First-principles data

| Formula | Symmetry | System | Theory | Remark | Volume [Å³ per atom] | expt. |
|---|---|---|---|---|---|---|
| CuZn$_{3}$ | I4/mmm, no. 139 | - | N12 | - | 13.3 | - |
| alpha′-Ag$_{3}$In | Pm$\bar{3}$m, no. 221 | +0.5% uniaxial strain along [111] | DFT-r2SCAN | doubtful: the k-mesh, or the interpolation on it, may be too coarse | 18.4 | unstrained Ag3In (Pm-3m): volume 17.79 Å³/atom (diffraction) |
| Al3NPAs | P3m1 | +1% biaxial strain in the (11-20) plane | DFT-r2SCAN | - | 17.8 | - |
| Zn$_{4}$TaNbN$_{6}$ | Cm, no. 8 | - | r2SCAN50 | - | 12.4 | - |